First-principles data

Calculations on CsIO3 in R3m (on the r2SCAN structure) with HISS yield a calculated minimum direct band gap of 4.86 eV. In experiments on it, the band gap is 4.2 eV (powder). With HSEsol, we obtain for orthorhombic AgNbO3 in #57 a calculated minimum direct band gap of 3.13 eV. Experimentally, AgNbO3 (Pbcm) has a band gap of 2.8 eV (polycrystal, UV-vis absorption). With B3LYP, we obtain for Bi2ZnB2O7 in #32 (using the r²SCAN-relaxed structure) a calculated minimum direct band gap of 4.38 eV. Calculations on topaz-OH (Al2SiO4(OH)2) in #62 with HSEsol yield a calculated minimum direct band gap of 7.56 eV. With HSEsol, we obtain for LiN3 in #12 a calculated minimum direct band gap of 5.58 eV. With HISS, we obtain for BaGa4Se7 in #7 (using the r2SCAN-rVV10 relaxed structure) a calculated minimum direct band gap of 3.00 eV. As measured, it has a band gap of 2.64 eV. Calculations on Cs2AgF4 in #64 with r2SCANh yield a calculated minimum direct band gap of 2.49 eV. With CAM-B3LYP, we obtain for rock-salt BaS in #225 (using the r2SCAN-rVV10 relaxed structure) a calculated minimum direct band gap of 6.12 eV. When BaS (Fm-3m) is measured, the smallest direct gap is 3.94 eV (NaCl structure, 2 K, at X). With revPBE+D3, we obtain for CsSCN in #62 a calculated minimum direct band gap of 4.46 eV. With mTASK, we obtain for rock-salt SrO (using the r²SCAN-relaxed structure) a calculated minimum direct band gap of 5.53 eV. As measured, it has a smallest direct gap of 5.79 eV (NaCl type, single crystal, 2 K, direct gap at X point). Calculations on Gd(NO3)(OH)2 in #4 with DFT-HSE06 yield a calculated minimum direct band gap of 5.80 eV. With DFT-HSE06, we obtain for perovskite GdMnO3 a calculated minimum direct band gap of 2.17 eV.